Task: estimate the GGA-PBEsol result for Ni2AuAg (space group Pmm2) (-3% uniaxial strain along [100], other dimensions held).
Answer: net magnetization 0.13 μ_B/atom

Task: estimate the GGA-PBE result for PbSn₃O₈ (space group No. 65).
Answer: ΔEf -1.40 eV per atom

Task: estimate the PBE0@PBE result for chalcopyrite lithium indium telluride.
Answer: theoretical smallest valence-to-conduction band gap at the same k-point 2.884 eV
In experiments on it, the band gap is 1.5 eV (tetragonal, direct).

Task: estimate the PET-MAD-S 1.6 (machine-learned potential) result for Zr₆NiZn (space group No. 200) (-1.6% uniaxial strain along [111]).
Answer: total energy per atom referenced to zero strain 1.364 meV per atom and uniaxial normal stress (compression negative) -1.363 GPa

Q: What does GGA-PBEsol give for cobalt tantalate (CoTa₂O₆) (space group No. 136) (-0.75% uniaxial strain along [100])?
A: The net magnetization is 0.33 μ_B/atom.

Q: What does PBE+U give for Ba₂NiB₆O₁₂ (space group No. 148)?
A: The largest local magnetic moment (spin contribution) is 1.820 μ_B.

Task: estimate the GGA-PBE result for B2 AlPt (space group Pm-3m) (remark: without LO-TO splitting).
Answer: ω_max(Γ) 211 cm^-1

Q: What does LDA give for TaW₃CN₃ (space group No. 156)?
A: The density of electronic states g(E) within roughly 0.2 eV on either side of the Fermi level is 0.380 states/eV per atom.

Task: estimate the GGA-PBE result for VNbO₄ (space group No. 47) (+1.5% biaxial strain in the (001) plane).
Answer: density of electronic states g(E) within roughly 0.4 eV on either side of the Fermi level 0.533 states/eV per atom, spin polarisation near the Fermi level 69.85 %, largest local magnetic moment (spin contribution) 1.589 μ_B, total energy per atom referenced to zero strain 6.778 meV per atom and average of the two in-plane principal stresses (tension taken as positive) 6.630 GPa

Q: What does r2SCAN+rVV10 give for ordered Zr₀.₅Ti₀.₅Ge (space group No. 51)?
A: The density of electronic states g(E) within roughly 0.4 eV on either side of the Fermi level is 0.464 states/eV per atom.

Q: What does GGA-PBE give for Ge2InSbTe5 (space group Cm) (+4.5% biaxial strain in the (100) plane, other dimensions held)?
A: The theoretical bandgap energy is 0.25 eV.

Q: What does GGA-PBEsol give for PtAu (space group No. 187)?
A: The volume per atom is 16.0 Å³ per atom.

Q: What does MACE-MPA-0 (machine-learned potential) give for B2 TaRu (space group Pm-3m)?
A: The volume per atom is 15.9 Å³ per atom.
As measured, TaRu (Pm-3m) has a volume of 16.19 Å³/atom (diffraction).

Q: What does GGA-PBEsol give for tin dioxide (SnO₂) (space group No. 154) (remark: without LO-TO splitting)?
A: The ω_max(Γ) is 752 cm^-1.
Experimentally, SnO2 (rutile, P42/mnm) has a highest zone-centre phonon of 776 cm⁻¹ (B2g Raman).

Q: What does LDA give for ordered ZnS₀.₅Se₀.₅ (space group No. 156) (at 2 GPa) (remark: without LO-TO splitting)?
A: The ω_max(Γ) is 371 cm^-1.

Q: What does PET-OMAD-S (machine-learned potential) give for InAlO₃ (space group No. 194) (+1% biaxial strain in the (10-10) plane)?
A: The volume per atom is 11.1 Å³ per atom.

Q: What does GGA-PBEsol give for Pb₂ZrGeN₄ (space group No. 8) (at 5 GPa)?
A: The theoretical smallest valence-to-conduction band gap at the same k-point is 2.150 eV.

Task: estimate the RPBE+D3 result for InBAsSb (space group No. 160) (remark: doubtful: it includes the strain energy of another functional's geometry).
Answer: ΔEf 0.17 eV per atom

Q: What does GGA-PBE give for HfVSe4 (space group R-3m)?
A: The theoretical bandgap energy is 0.00 eV.

Task: estimate the GGA-PBE result for a nanosheet of BiInSe₂Te (remark: doubtful).
Answer: ionization energy 5.76 eV

Q: What does GGA-PBE give for LiCaAlP₂ (space group No. 47) (-0.75% biaxial strain in the (001) plane)?
A: The density of electronic states g(E) within roughly 0.2 eV on either side of the Fermi level is 0.511 states/eV per atom and the average of the two in-plane principal stresses (tension taken as positive) is 0.152 GPa.

Q: What does LAK give for a nanosheet of zirconium molybdate (ZrMo₂O₈)?
A: The theoretical bandgap energy is 3.79 eV.

Task: estimate the vdW-DF2 result for YGaN₂ (space group No. 156).
Answer: softest optical mode frequency at q = 0 (negative if unstable) 116.6 cm^-1

Task: estimate the HSE06@PBE result for Ge5SiN8 (space group R-3m) (+3% biaxial strain in the (0001) plane).
Answer: theoretical bandgap energy 2.55 eV